Simulation summary

AK13 predicts that Ba3AlO4F (space group I4/mcm) has a hole mass (harmonic mean over directions) of 2.292 m_e.

GGA-PBEsol predicts that tetragonal AlRu3W2 (space group P4/mmm) has a volume of 14.1 Å³/atom.

HSE06 hybrid DFT predicts that orthorhombic Hg2PbZnSeTe3 (space group Pmm2) (on the lattice of ZnCdHg2SeTe3) has a calculated smallest direct gap of 1.348 eV.

r2SCAN-L gives Cr2N (space group P63/mmc) a volume of 9.2 Å³/atom. Measurements on Cr2N (P-31m) find a volume of 9.97 Å³/atom (diffraction).